{"formula": "SnSTe", "sg": "R-3m", "case": "on the lattice of TiSTe", "xc": "HSE06+D3(BJ)", "computed band gap [eV]": 0.00}
{"formula": "CsRbCd2P2", "sg": "P4mm", "xc": "mTASK", "computed band gap [eV]": 1.37}
{"formula": "AuPdZr4", "sg": "P4/mmm", "xc": "HSE06", "computed band gap [eV]": 0.00}
{"formula": "Pt3HfB", "sg": "Pm-3m", "xc": "mBEEF", "computed band gap [eV]": 0.00}
{"formula": "BiBa2K2Sb", "sg": "P-4m2", "case": "-0.75% biaxial strain in the (100) plane", "xc": "PBEsol", "computed band gap [eV]": 0.91}
{"formula": "Al2Na2S3Se", "sg": "C2", "xc": "HSE06", "computed band gap [eV]": 4.43}
{"formula": "BaAu2SiTe3Se", "sg": "P1", "case": "-0.8% uniaxial strain along [100]", "xc": "WC", "computed band gap [eV]": 0.76}
{"formula": "ZrN", "sg": "P-62m", "case": "+2.4% biaxial strain in the (0001) plane, other dimensions held", "xc": "HSE06", "computed band gap [eV]": 0.00, "experimental value": "unstrained ZrN (Fm-3m): band gap 0 eV (a metal, no gap)"}
{"formula": "Pb5S4Te", "sg": "R-3m", "case": "+2% biaxial strain in the (11-20) plane", "xc": "r2SCAN", "computed band gap [eV]": 0.67}
{"formula": "AgLaOSe", "sg": "P4/nmm", "case": "+2% uniaxial strain along [001]", "xc": "LDA", "computed band gap [eV]": 1.03}
{"formula": "CuSr2O2Cl", "sg": "R-3m", "case": "on the lattice of Sr2CuO2Br", "xc": "HSE06", "computed band gap [eV]": 4.02}
{"formula": "Sn2CdCaO6", "sg": "Imm2", "case": "on the lattice of CaMgSn2O6", "xc": "HSE06", "computed band gap [eV]": 3.51}